RbO2Cl (space group Cmcm), +1.8% shear strain between [001] and [100]
functional: r²SCAN
static k value: 6

Sn2LiKBr6 (space group R3)
functional: GGA-PBEsol
static k value: 38

BiHgNaBr3Cl3 (space group P1)
functional: GGA-PBEsol
static k value: 11

Al2O3 (space group Pbcn)
functional: r²SCAN
static k value: 12
experiment: Al2O3 (phase not stated): static permittivity = 9.5 (ceramic, at 1 MHz)

Ga3AlMg2O8 (space group Cm)
functional: GGA-PBEsol
static k value: 24

B8 BaO, +2.4% uniaxial strain along [1-100], other dimensions held
functional: r²SCAN
static k value: 26
experiment: unstrained BaO (cubic): static permittivity = 34 (at 1 MHz)

rutile GeO2, +2% uniaxial strain along [110]
functional: r²SCAN
static k value: 14
experiment: unstrained GeO2 (P42/mnm): static permittivity = 14.5 (single crystal, in the basal plane, infrared reflectance)

Rb2GeSeTe (space group P2_1/m), on the lattice of K2GeSeTe
functional: r²SCAN
static k value: 11